{"formula": "Rb4AuICl2", "sg": "P2/m", "xc": "r2SCAN", "electron-phonon contribution to the band gap temperature coefficient at 300 K (fixed lattice) [meV/K]": -1.65, "band gap ZPR at fixed lattice parameters [meV]": -227, "electron-phonon renormalization of the band gap at 300 K (fixed lattice) [meV]": -622}
{"formula": "Ba2ZrTiO6", "sg": "Fm-3m", "xc": "r2SCAN", "slope of E_g(T) at 300 K from lattice expansion alone [meV/K]": -0.09, "implicit (lattice dilation) part of the zero-point bandgap correction [meV]": -20, "thermal expansion contribution to the band gap renormalization at 300 K (including zero-point expansion) [meV]": -38}
{"formula": "InAl3N4", "sg": "Cm", "xc": "r2SCAN", "electron-phonon contribution to the band gap temperature coefficient at 300 K (fixed lattice) [meV/K]": -0.37, "band gap ZPR at fixed lattice parameters [meV]": -281, "electron-phonon renormalization of the band gap at 300 K (fixed lattice) [meV]": -342}
{"formula": "Zn2SnO4", "sg": "P4122", "xc": "r2SCAN", "bandgap temperature coefficient dE_g/dT at 300 K [meV/K]": -0.69, "zero-point motion correction to the bandgap [meV]": -411, "band-gap renormalisation ΔE_g at T = 300 K [meV]": -520, "E_g(300 K) − E_g(0 K) [meV]": -109, "directionally averaged high-frequency permittivity": 4.10, "measured": "Zn2SnO4 (Fd-3m): electronic permittivity 4.13 (film, optical reflectance)"}